Calculated properties

MS-B86bl run on anatase-type ZrO2 (I41/amd), +2.4% biaxial strain in the (110) plane finished: mean atomic volume = 14.8 Å^3/atom [lab value: unstrained ZrO2 (P21/c): volume = 11.72 Å³/atom (diffraction)]
mBEEF run on Mn3ZnC (Pm-3m) finished: mean atomic volume = 12.6 Å^3/atom
DFT-r2SCAN run on HgMnCl2 (C2/m, monoclinic), +1.6% biaxial strain parallel to (010) finished: mean atomic volume = 27.9 Å^3/atom
DFT-r2SCAN run on GaNaSe2 (I-42d, tetragonal) finished: mean atomic volume = 26.4 Å^3/atom
r2SCAN+D3(BJ) run on Hf2TiSe3Te3 (P3m1) finished: mean atomic volume = 26.9 Å^3/atom
DFT-r2SCAN run on CuGe2P3 (Imm2, orthorhombic) finished: mean atomic volume = 19.1 Å^3/atom
DFT-r2SCAN run on FeCaO4 (I4_1/a, tetragonal) finished: mean atomic volume = 12.2 Å^3/atom
r2SCAN+D3(BJ) run on CdI2-type HfSe2, at 3 GPa finished: mean atomic volume = 23.3 Å^3/atom